DFT results

[ωB97M-V/SMD//B3LYP-D4] rupture of the Si–N linkage upon OH⁻ attack on SiF3–NHSiH3 (a molecular model of silicon nitride) in aqueous media, 3 further explicit waters, etchant at 1 mol/L, associative path (remark: this method missed its lab check; ωB97M-V's Si-N barriers are far below those from measured etch rates): gas-phase electronic energy component of the Gibbs free energy of activation at 25 °C = 100.4 kJ/mol, continuum solvation contribution to the Gibbs energy of activation at 25 °C = -21.5 kJ/mol, ZPE contribution to ΔG‡ at 25 °C = -14.8 kJ/mol, thermal enthalpy correction to ΔG‡ (excluding ZPE) at 25 °C = -1.3 kJ/mol, −TΔS contribution to ΔG‡ at 25 °C = 1.6 kJ/mol
[rev-vdW-DF2] N adsorbed on free-standing single-layer 2H-MoS2: lowest-energy charge state for a mid-gap Fermi level = 0.00 e
[r2SCAN] hexagonal ZrCo3B2 (P6/mmm) (remark: not checked against measurements; the lattice has imaginary phonons at 295 K in one or more functionals): specific Sharvin conductance, (0001) plane = 1.12 ×10¹⁵ S/m², specific Sharvin conductance, (10-10) plane = 0.411 ×10¹⁵ S/m², specific Sharvin conductance, (11-20) plane = 0.406 ×10¹⁵ S/m², specific Sharvin conductance, (10-11) plane = 0.960 ×10¹⁵ S/m², direction-averaged specific Sharvin conductance = 0.716 ×10¹⁵ S/m²
[optB88-vdW//rev-vdW-DF2] monoclinic Pd6P (P21/c) (remark: not checked against measurements; counts from a falsely ferromagnetic state of an element): ΔGf(200 °C) in the harmonic approximation, relative to solid Pd and black P = -0.290 eV per atom, ΔGf(300 °C) in the harmonic approximation, relative to solid Pd and black P = -0.292 eV per atom, ΔGf(400 °C) in the harmonic approximation, relative to solid Pd and black P = -0.294 eV per atom
[r2SCAN] B31 NiSi, phosphorus incorporated on the silicon sublattice paired with a vacant silicon site (P_Si–Va_Si), in the lowest form on its migration path (remark: a rival form or path lies close; not checked against measurements): lowest eigenvalue of the elastic dipole tensor (positive for lattice expansion) = -9.0 eV, intermediate eigenvalue of the elastic dipole tensor (positive for lattice expansion) = -6.6 eV, maximum eigenvalue of the elastic dipole tensor Pij (positive = expansive) = -2.4 eV
[RPBE] a Si dangling bond (backed by two O and one Si) near the interface of SiO2 on Si0.75Ge0.25(110) strained to Si, 1.4 Å into the amorphous SiO2 from interface 1, total charge 0, reaction: Si• + NH3 → Si-NH2 + H (remark: one path at one site in one model; the released atom ends up bonded, not free; an end point may not be fully relaxed; the path dips below its end; not checked against measurements): total-energy change from initial to final state = -0.42 eV
[ωB97M-V/SMD//B3LYP-D4] first intermediate of Ge–O bond scission in Ge(OH)F2-OGe(OH)3 (GeO2 cluster model) by HCl in water, 3 further explicit waters, etchant at 1 mol/L, its parts already together, associative path; at this point: adduct: WBI of the Ge–O bond to the leaving group = 0.70, intrinsic atomic orbital (IAO) charge on the Ge center = 1.65 e, partial charge on the leaving oxygen from intrinsic atomic orbital analysis = -0.92 e, Wiberg bond index of the newly formed Ge–Cl bond = 0.83
[transition-state theory on HSE06-D3(BJ)//r²SCAN+rVV10] amorphous Si3N4 with 4.3 NH2 and 4.3 NH per nm², carrying the product of Ru(tmm)(CO)3 → Ru(tmm)(CO)2* + CO, reaction Ru(tmm)(CO)2* + H2 → Ru(tmm)(CO)2(H2) (which leaves the surface), 1.16 nm² cell, gas at 10 Pa (remark: not checked against measurements; a higher saddle may lie on the way; its edge-sharing tetrahedra may be unusually reactive; one patch of a glass that a learned potential made; the slab has a lower form): log10 of the net turnover frequency in s⁻¹ at 150 °C, neglecting competing reactions = -7.3, log10 of the net turnover frequency in s⁻¹ at 250 °C, neglecting competing reactions = -5.0, log10 of the net turnover frequency in s⁻¹ at 350 °C, neglecting competing reactions = -3.5, log10 of the net turnover frequency in s⁻¹ at 450 °C, neglecting competing reactions = -2.3
[r2SCAN] anatase (TiO2), aluminum incorporated on the titanium sublattice (Al_Ti), in its lowest form at each charge (remark: not checked against measurements): algebraically smallest eigenvalue of Pij, the elastic dipole tensor, in the -1 charge state with EF at the valence-band edge (positive if the crystal expands) = -5.7 eV, intermediate principal value of the force dipole tensor (elastic dipole, positive for dilation of the crystal) in the -1 charge state, EF at the valence band top = -3.5 eV, largest principal value of the elastic dipole tensor in charge state -1 with the Fermi level at the VBM (positive for lattice expansion) = -3.5 eV
[r²SCAN-D4//ωB97X-D3(BJ)] gaseous Mg(thd)⁻, singlet, anion of: (2,2,6,6-tetramethyl-3,5-heptanedionato)magnesium: S–T gap E_triplet − E_singlet (without ZPVE) = 0.13 eV
[one-shot HSE06 on r²SCAN+rVV10 orbitals and geometries] 5-cation-layer free-standing (111) slab of cubic P-43m HfO2, in-plane lattice relaxed, with areas as cut, bare, held to its symmetry (remark: not checked against measurements): bulk energy difference ΔE, parent phase minus monoclinic (P21/c) phase = 184.8 meV per cation
[rev-vdW-DF2] reaction Al(N(CH3)2)2(CH3)* → Al(N(CH3)2)2* + CH3* on Al-terminated Al3Ti(110) (remark: this method puts whole depositions too far uphill): reaction energy with each species adsorbed separately = 0.33 eV
[RPBE//r²SCAN+rVV10] (001) surface of SnF4, reaction Sn* + F* + HNMe2(g) → Sn(NMe2)* + HF(g) at a top Sn atom (originally bonded to 6 F), 1.65 nm² cell (remark: not checked against measurements): reaction energy of the ligand's uptake = 0.44 eV
[r²SCAN+rVV10] wurtzite Al0.67Sc0.33N (0001) film sandwiched between short-circuited SrO-terminated SrNbO3(001) electrodes, 8 cation planes thick, ordered alloy with zigzag chains of the rarer cation, cubic perovskite SrNbO3 strained to fit the film, abrupt single-domain model (remark: the same calculation in HSE06 missed its lab check; an electrode reconstructed; carriers spilled into the film in r2SCAN+rVV10, so barriers and fields reflect a pinned band edge, not the interface): electron SBH at the interface on the tail side of the polarization vector = 1.39 eV, electron Schottky barrier height with polarization pointing toward the interface = -0.99 eV, hole Schottky barrier height with polarization pointing away from the interface = 1.02 eV, φBp at the interface where P points from the film into the electrode = 3.40 eV
[RPBE//rev-vdW-DF2] beta′-MoO3 (P21/c) (remark: not checked against measurements): E_form = -1.78 eV per atom; vs measured: MoO3 (Pnma): formation enthalpy -744.5 kJ/mol (powder, combustion calorimetry)
[ωB97M-V//ωB97X-D3(BJ)] gaseous RhBr3, name: rhodium tribromide (remark: a ground state's spin is unsure; the ion may have a lower form): ΔE for cation relaxation from the neutral equilibrium structure = 0.01 eV
[B2GP-PLYP-D3(BJ)//ωB97X-D3(BJ)] the gas-phase dissociative ionization e⁻ + GaF3(OMe2) → GaF3 + Me2O⁺ + 2 e⁻ (remark: not checked against measurements): thermodynamic threshold (T = 0 K) = 11.18 eV
[r2SCAN] amorphous In-Ga-Zn oxide (In:Ga:Zn = 2:1:2), Zn atom (bonded to 4 O; 2.77 Å from the defect) at interstitial H (charge -1; as a hydroxyl; nearest metals Zn at 2.3 Å, Ga at 2.5 Å, Ga at 2.5 Å, Zn at 2.6 Å and Zn at 2.8 Å) (remark: not checked against measurements; a learned potential made the glass; metals trap two of the electrons, and in HSE06 such forms are almost never as stable as charge +1; without the cell's charged background, about 0.2 eV higher per unit of positive charge; with the core hole its sign may differ): initial-state chemical shift of the Zn 1s binding energy from its mean in the defect-free film = 0.05 eV, ΔEB(Zn 1s, initial state) with respect to the same site in the defect-free cell = 0.11 eV
[r2SCAN] bcc Mo Σ5 (210)[001] symmetrical tilt grain boundary with Ni impurity, one solute atom per 0.89 nm² (remark: not checked against measurements): surface segregation energy from a substitutional site in bulk Mo, solute at its most stable site on either fracture surface (negative if bound) = -1.82 eV
[PBEsol] cubic Co (Fm-3m): average volume per atom = 10.4 Å³/atom; vs measured: volume 11.17 Å³/atom (diffraction)
[ωB97M-V//ωB97X-D3(BJ)] gaseous SiMe2(CH2Ph), name: (benzyl)dimethylsilicon (remark: not checked against measurements): EA_ad = 1.20 eV
[harmonic transition-state theory on optB88-vdW//rev-vdW-DF2] reaction Rh(CH2CHCH2)(CH2CCH2)* → Rh(CH2CHCH2)* + CH2CCH2* on Si-terminated MnP-type RhSi(011) (axes b < a < c) (remark: the same calculation in rev-vdW-DF2 missed its lab check on barriers): log10 of the forward rate coefficient in s⁻¹ at 200 °C = 3.3, log10 of the forward rate coefficient in s⁻¹ at 300 °C = 5.0, log10 of the forward rate coefficient in s⁻¹ at 400 °C = 6.2, base-10 logarithm of the per-site reverse rate constant in s⁻¹ at 300 °C and unit coverages = 4.4
[ωB97M-V/SMD//B3LYP-D4 with 12 explicit outer waters] [PtCl4]²⁻ anion in water, square planar, singlet: sum of IAO charges on the outer-shell water molecules = -0.39 e
[HSE06-D3(BJ)//r²SCAN+rVV10] clean Ge(001) 2×1, reaction SbH3(g) → SbH2* + H* (dissociative adsorption) at neighbouring atoms of two dimers in one row (bare Ge and bare Ge), 2.56 nm² cell (remark: not checked against measurements): ΔE_ads before reaction (negative if bound) = -1.03 eV, reaction energy from separated reactants to product = -1.85 eV
[transition-state theory on rev-vdW-DF2//r²SCAN+rVV10 (no better than guessing on published processes)] clean TiN(100) versus NH2/NH-terminated amorphous Si3N4 (4.3 and 4.3 nm⁻², respectively), initial uptake of (2,4-dimethylpentadienyl)(ethylcyclopentadienyl)ruthenium after the inhibitor aniline (100 Pa; a full layer wherever it stays), precursor at 10 Pa (remark: this method missed its lab check on sticking probabilities; first steps on ideal surfaces, not a film's selectivity; one patch of a glass that a learned potential made; the limits are for a further step that takes 1 s or no time; the slab has a lower form; this approach missed its lab check on selectivity; uptake on Si3N4 may be too low; uptake on TiN(100) is rough): lower limit of log10(uptake rate on TiN(100) / uptake rate on Si3N4) at 150 °C = -57.4, log10(r_TiN(100)/r_Si3N4) upper bound (150 °C) = -50.1
[r²SCAN+rVV10] monoclinic HfO2, space group P21/c, doped with lead (9.38% of cation sites) and containing 4.69% compensating oxygen vacancies, stress-free, one quasi-random Hf29Pb3O61 cell: angle between the a and c axes of the monoclinic cell (β) = 98.1 degrees, V per cation = 34.47 Å^3
[rev-vdW-DF2] PH3 on the (111) surface of iridium (remark: some starts fell apart, so it may be short-lived): minimum adsorbate–surface P–Ir distance = 2.25 Å, P–H bond length in the adsorbate = 1.42 Å
[r²SCAN+rVV10] clean TiN(100), reaction MoO2Cl2 → MoO2Cl* + Cl* at a full inhibitor layer of 1,3-dimethylimidazol-2-ylidene (bound by IMe → C5H7N2* + ½ H2; 3.4 per nm²), less one molecule per cell,, 1.78 nm² cell: QTAIM charge of the reacting Ti atom at the transition state = 1.84 e, QTAIM charge of the reacting Mo atom at the transition state = 1.69 e, QTAIM charge of the reacting Cl atom at the transition state = -0.73 e
[optB88-vdW//rev-vdW-DF2] Cp–SiH3 bond cleavage in adsorbed cyclo[CH(SiH3)CHCHCHCH] on Si-terminated tetragonal MoSi2(112) (both fragments adsorbed) (remark: the same calculation in rev-vdW-DF2 missed its lab check; a much lower path may exist): activation energy (Ea) relative to the adsorbed reactant state = 1.51 eV, Ea,app (from the gas-phase reactant) = -0.24 eV
[r2SCAN] C (Fd-3m), Mn on C's site: Bader charge on Mn for defect charge state q = +1 = 1.15 e, Bader charge on Mn for defect charge state q = 0 = 1.02 e, Bader charge on Mn for defect charge state q = -1 = 0.87 e
[r²SCAN+rVV10] freestanding (110)-oriented nonpolar Pbcn ZrO2 thin film with a thickness of 4 cation layers, indexed on a 5.0 × 5.6 × 5.2 Å cell, with 3 H2O taken up on each face per 39 Å² cell (remark: not checked against measurements; the Pbcn crystal isn't quite a minimum; it may have no barrier to the lower form; only metastable): mean surface M–(μ_2-OH) distance = 2.18 Å, average Bader charge of surface OH bonded to 2 cations = -0.70 e, mean surface M–(μ_3-OH) distance = 2.32 Å, average Bader charge of surface OH bonded to 3 cations = -0.72 e, mean q_Bader of H2O at the surface (cation coordination number 0) = 0.00 e
[ωB97M-V//ωB97X-D3(BJ)] the gas-phase dissociation Zr(NHMe)(OMe)3⁻ → Zr(NHMe)(OMe)2 + OCH3⁻ (remark: not checked against measurements; the ion is at best metastable): dissociation energy at 0 K = 2.88 eV